DFT-HSE06 predicts that NbAs2 (space group C2/m) (+1.5% biaxial strain in the (100) plane) has a calculated band gap of 0.00 eV. When unstrained NbAs2 (C2/m) is measured, the band gap is 0 eV (a metal, no gap).

DFT-HSE06 predicts that Y2AuAg3 (space group P4mm) has a calculated band gap of 0.00 eV.

PBEsol+SOC predicts that M'-gadolinium tantalate (+3% [010]/[100] shear strain) has a calculated band gap of 3.29 eV.

DFT-HSE06 predicts that anhydrous copper nitroprusside (FeCuC$_5$N$_6$O) has a calculated band gap of 4.02 eV.

r²SCAN+SOC gives PbMgCd$_2$Zn$_2$Se$_6$ (space group Cm, no. 8) a calculated band gap of 1.70 eV.

r²SCAN-L predicts that Mg$_3$Zr (space group P$\bar{6}$m2, no. 187) has a calculated band gap of 0.00 eV.

DD-r²SCANH gives CdMg$_4$O$_5$ (space group I$\bar{4}$m2, no. 119) (+6.75% [001]/[100] shear strain) a calculated band gap of 4.83 eV.

HISS predicts that A15 V$_3$Pb has a calculated band gap of 0.00 eV. Experiment gives it a band gap of 0 eV (A15, a metal, no gap).

SCAN+rVV10 predicts that AlBN2 (space group Cm) (+1% biaxial strain in the (010) plane, other dimensions held) has a calculated band gap of 2.62 eV.

DFT-r2SCAN predicts that Mg$_5$S$_4$Te (space group I$\bar{4}$, no. 82) has a calculated band gap of 3.55 eV.

HISS gives Ba3Sc2Cu2O5S2 (space group I4/mmm) a calculated band gap of 3.53 eV. Measurements on it find a band gap of 3.27 eV (powder, diffuse reflectance).

r²SCAN+D3(BJ)-ATM gives Rb$_4$AuHCl$_2$ (space group P2/m, no. 10) a calculated band gap of 2.91 eV.

DFT-PBEsol predicts that LaZrCu$_2$Sb$_2$ (space group P$\bar{3}$m1, no. 164) (same cell size and shape as LaZrPd$_2$Sb$_2$) has a calculated band gap of 0.00 eV.

WC gives Pd$_4$Se (space group P$\bar{4}$2$_1$c, no. 114) a calculated band gap of 0.00 eV. Experiment gives Pd4Se (P-421c) a band gap of 0 eV (a metal, no gap).

DFT-HSE06 gives SRO (space group Imma, no. 74) a calculated band gap of 0.00 eV. Measurements on SrRuO3 (Pnma) find a band gap of 0 eV (a metal, no gap).

DFT-HSE06 predicts that CaZnAg$_4$ (space group F$\bar{4}$3m, no. 216) has a calculated band gap of 0.00 eV.